Cs3NpO2Cl4 (C2/c): theory against experiment

Volume
- calculated, r2SCAN+U: 32.66 Å³/atom
- calculated, r2SCAN+rVV10: 31.31 Å³/atom
- lab: 32.08 Å³/atom (diffraction)
- lab: 31.91 Å³/atom (diffraction)